LaSiO3F (P-62c): calculated and measured properties

Volume
- calculated, HSE: 13.15 Å³/atom
- calculated, r²SCAN: 13.14 Å³/atom
- expt.: 13.15 Å³/atom (diffraction)